DFT results

Al<sub>2</sub>AsP [#156], +3.6% shear strain between [1-100] and [0001]; GGA-PBEsol; lowest q = 0 optical phonon frequency ν<sub>opt</sub> (minus sign if imaginary) 82.51 cm^-1; average ε<sub>∞</sub> 8.985
AsBiNa<sub>6</sub> [#187]; PBE+D3(BJ); lowest q = 0 optical phonon frequency ν<sub>opt</sub> (minus sign if imaginary) 50.37 cm^-1
layered perovskite distrontium ruthenate, +3% biaxial strain in the (100) plane, other dimensions held; GGA-PBE (remark: doubtful); max. atomic spin moment m<sub>s</sub> 0.352 Bohr magnetons; total energy per atom referenced to zero strain 20.63 meV atom⁻¹
lutetium oxyselenide [#164]; GGA-PBEsol; crystal density 9.640 g/cm3; average nearest-neighbour interatomic distance 2.349 Å; unit-cell edge length a 3.716 Å; lattice constant c 6.639 Å [experimental value: a = 3.741 Å (single crystal, 100 K, single-crystal X-ray diffraction)]
O<sub>6</sub>Si<sub>2</sub>Sn [#21], +1.5% biaxial strain in the (001) plane; GGA-PBEsol; volume 16.5 Å³ per atom
Ge<sub>3</sub>N<sub>8</sub>Si<sub>3</sub> [#174], +2% biaxial strain in the (0001) plane, other dimensions held; HSE06@PBE; computed lowest direct bandgap 4.224 eV
ITa<sub>2</sub> [#12]; GGA-PBEsol; volume 20.4 Å³ per atom
N<sub>5</sub>Nb<sub>2</sub>Ti<sub>3</sub> [#139]; MACE-MPA-0 (machine-learned potential); stiffness matrix element C44 80.76 GPa; Poisson's ratio ν<sub>H</sub> in the Hill approximation 0.300; v<sub>L</sub> (polycrystal) 8.223 km s⁻¹; v<sub>t</sub> (polycrystal) 4.398 km s⁻¹; Debye temperature (elastic) 675.7 K
AlFeNiRh [#47]; GGA-PBE; electronic density of states near the Fermi level (within about 0.2 eV) 0.882 states/eV per atom; Fermi-surface average of v<sub>F</sub> 2.620 10⁵ m/s; spin polarization near the Fermi level -66.79 %; max. atomic spin moment m<sub>s</sub> 2.834 Bohr magnetons
MgO<sub>2</sub>Zn [#156]; HSE06@PBE; computed electronic band gap 3.46 eV [experimental value: MgO2Zn (alloy, P63mc): band gap 4.5 eV (film)]
sodium lanthanum titanate [#25]; DFT-LDA; Debye temperature (elastic) 657.9 K
gallium nitride; GFN1-xTB (tight binding); polycrystalline shear modulus in the Voigt-Reuss-Hill approximation 52.92 GPa; aggregate Young's modulus Y (VRH) 134.5 GPa; stiffness matrix element C11 175.8 GPa; stiffness matrix element C12 64.59 GPa; stiffness matrix element C13 49.47 GPa; stiffness matrix element C33 201.1 GPa [experimental value: shear modulus 121 GPa (hexagonal, Voigt average of measured single-crystal stiffnesses), Young's modulus 308 GPa (single crystal), C11 373 GPa (wurtzite, single crystal, GaN substrate), C12 145 GPa (wurtzite), C13 106 GPa (single crystal, 300 K), C33 398 GPa (wurtzite)]
Al<sub>4</sub>CuNi<sub>3</sub> [#166], +2% biaxial strain in the (0001) plane; rVV10; volume 12.9 Å³ per atom
CN<sub>2</sub>Ti<sub>2</sub>V [#164], +1.6% uniaxial strain along [0001]; r²SCAN (remark: doubtful); electronic density of states near the Fermi level (within about 0.2 eV) 0.475 states/eV per atom
Hf<sub>2</sub>O<sub>10</sub>Zr<sub>3</sub> [#166], +3% biaxial strain in the (0001) plane; SevenNet-l3i5 (machine-learned potential); total energy per atom referenced to zero strain 16.13 meV atom⁻¹; average in-plane stress (tensile positive) 7.475 GPa
AlAu<sub>2</sub>In<sub>3</sub> [#65]; AM05; ΔH<sub>f</sub> -0.21 eV atom⁻¹
HgZn3S4 [P-4m2]; r²SCAN; computed lowest direct bandgap 1.564 eV
InN<sub>4</sub>ScY<sub>2</sub> [#160]; GGA-PBEsol; unit-cell edge length a 3.351 Å; lattice constant c 32.22 Å; crystal density 6.257 g/cm3; average nearest-neighbour interatomic distance 2.333 Å
titanium tetrachloride [#13], -1.6% biaxial strain in the (001) plane; rev-vdW-DF2; volume 24.2 Å³ per atom [experimental value: unstrained TiCl4 (P21/c): volume 29.62 Å³/atom (150 K, diffraction)]
I<sub>2</sub>NbSe, 2D slab; HSE; computed electronic band gap 1.39 eV
GeN<sub>4</sub>Si<sub>2</sub> [#11], -1% biaxial strain in the (001) plane; GGA-PBEsol; orientationally averaged effective hole mass (harmonic average) 1.171 m_0
AgCu<sub>4</sub>Ni [#6]; TPSS; electronic density of states near the Fermi level (within about 0.2 eV) 0.376 states/eV per atom
Fe<sub>3</sub>Ni<sub>2</sub> [#12], -2.25% uniaxial strain along [001]; GGA-PBE; electronic density of states near the Fermi level (within about 0.2 eV) 0.999 states/eV per atom; spin polarization near the Fermi level -54.86 %; max. atomic spin moment m<sub>s</sub> 2.493 Bohr magnetons [experimental value: unstrained Fe0.6Ni0.4 (alloy, Fm-3m): ordered moment 2.44 μB (polycrystal, for Fe, 298 K, disordered, neutron scattering)]
HfSe<sub>2</sub>SnTe<sub>2</sub>, 2D slab; GGA-PBE; electronic density of states near the Fermi level (within about 0.2 eV) 0.266 states/eV per atom
Al<sub>2</sub>O<sub>6</sub>ScY [#14]; MACE-MPA-0 (machine-learned potential); volume 11.5 Å³ per atom
Ga<sub>3</sub>Mo<sub>2</sub> [#83]; GGA-PBE; electronic density of states near the Fermi level (within about 0.2 eV) 0.622 states/eV per atom
AlGa<sub>2</sub>InS<sub>6</sub> [#146]; GGA-PBEsol; conduction-band effective mass 0.11 m_0
antifluorite Rb2S [Fm-3m], -1% biaxial strain in the (001) plane; r²SCAN (remark: without LO-TO splitting); highest Γ-point phonon frequency 152 cm^-1
barium aluminum niobate [#225]; r²SCAN+rVV10; Debye temperature (elastic) 582.7 K
Mn3SnO [P-4m2]; LAK (remark: doubtful: it includes the strain energy of another functional's geometry); ΔH<sub>f</sub> -0.61 eV atom⁻¹
Cd4HgTe5 [P3m1]; DFT-LDA (remark: doubtful: the gap is so narrow that the bands may be crossed or inverted); computed lowest direct bandgap 0.074 eV [experimental value: Cd4HgTe5 (alloy, F-43m): band gap 1.05 eV (300 K, optical transmission)]
molybdenum monoboride [#141], -3.6% biaxial strain in the (110) plane; DFT-LDA; unit-cell edge length a 3.068 Å; lattice constant c 16.22 Å; crystal density 9.302 g/cm3; average nearest-neighbour interatomic distance 2.018 Å; shortest B nearest-neighbour distance 1.823 Å; d<sub>max</sub> from B to its first coordination shell 1.823 Å [experimental value: unstrained MoB (tetragonal, I41/amd): a = 3.1, c = 16.97 Å; unstrained MoB (α, tetragonal, I41/amd): density 8.77 g/cm³ (theoretical density)]